Computed values

monoclinic Mg4NbBiN6 (Cm, No. 8) was studied in r2SCAN (remark: without LO-TO splitting), where its highest zone-center phonon frequency equals 813 cm⁻¹.
Within PET-MAD-S 1.6 (machine-learned potential), cubic MgYAuGa (F-43m, No. 216) (remark: without LO-TO splitting) is found to have a highest zone-center phonon frequency of 208 cm⁻¹.
Within rVV10, orthorhombic TiS3 (Cmcm, No. 63) (remark: without LO-TO splitting) is found to have a highest zone-center phonon frequency of 530 cm⁻¹. Experiment gives TiS3 (monoclinic, P21/m) a highest zone-centre phonon of 556 cm⁻¹ (300 K, Raman spectroscopy).
trigonal TiWVC3 (P3m1, No. 156) ((10-10) plane strained biaxially by +0.5%) was studied in PBEsol (remark: without LO-TO splitting), where its highest zone-center phonon frequency equals 681 cm⁻¹.